DFT results

PET-MAD-S 1.6 (machine-learned potential) run on CdGa2S4 in I-4, tetragonal finished: volume per atom = 23 Å3/atom; vs experimental value: volume 22.37 Å³/atom (diffraction)
PBE run on ordered Ta0.5Nb0.5N in P4/mmm, tetragonal finished: lowest Γ-point phonon frequency excluding acoustic modes (imaginary reported as negative) = -253.4 cm^-1
HSE06@PBE run on Li6NBr3 in I4/m, tetragonal, -4.5% uniaxial strain along [100], other dimensions held finished: calculated minimum direct band gap = 3.592 eV
GFN1-xTB (tight binding) run on W6Ag in Fmmm, -1.6% biaxial strain in the (100) plane finished: total energy per atom referenced to zero strain = 6.687 meV/atom, direction-averaged in-plane stress σip (positive for tension) = -4.009 GPa
PBE run on BP, 2D slab finished: in-plane ⟨Y2D⟩ = 136.8 N/m
MACE-MPA-0 (machine-learned potential) run on Li4WO4 in I4/m, tetragonal (remark: doubtful: it relaxed to a cell whose proportions differ from the given one's by over 8%) finished: volume per atom = 12 Å3/atom
PBE+D3(BJ) run on Bi8Te9 in R-3m, rhombohedral, +1.5% biaxial strain in the (0001) plane finished: total energy per atom referenced to zero strain = 2.882 meV/atom, direction-averaged in-plane stress σip (positive for tension) = 0.906 GPa
r2SCAN run on W2Al5N7 in P-6m2 finished: DOS within ~0.4 eV of EF = 0.203 states/eV per atom
LDA run on Ga5P2Bi3 in Imm2, orthorhombic, -4.5% biaxial strain in the (100) plane, other dimensions held (remark: doubtful: the k-mesh, or the interpolation on it, may be too coarse) finished: DOS within ~0.2 eV of EF = 0.061 states/eV per atom
MACE-MPA-0 (machine-learned potential) run on BaPbCu2O4 in Amm2, orthorhombic finished: lowest Γ-point phonon frequency excluding acoustic modes (imaginary reported as negative) = -145.3 cm^-1
r2SCAN run on SnBiSbSe4 in R3m, rhombohedral finished: volume per atom = 27 Å3/atom
PBE run on GaAlP2 in P3m1, +2.4% biaxial strain in the (11-20) plane, other dimensions held finished: mean nearest-neighbor separation = 2.410 angstrom, distance from aluminum to the closest atom in its first coordination shell = 2.407 angstrom, longest center-to-vertex distance in the Al coordination polyhedron = 2.441 angstrom
PBEsol run on Be3CdO4 in Amm2, orthorhombic, on the lattice of Be3ZnO4 finished: calculated minimum direct band gap = 2.416 eV
PBE run on Ga5AlP6 in Cm, monoclinic, +2.25% shear strain between [001] and [010] finished: total energy per atom referenced to zero strain = 1.786 meV/atom, shear component of the stress tensor = 1.219 GPa
PBE run on TlGaSeTe in Fmmm, orthorhombic finished: calculated band gap Eg = 0.4 eV
SevenNet-l3i5 (machine-learned potential) run on Ti3Ni2Al4 in C222, orthorhombic finished: volume per atom = 15 Å3/atom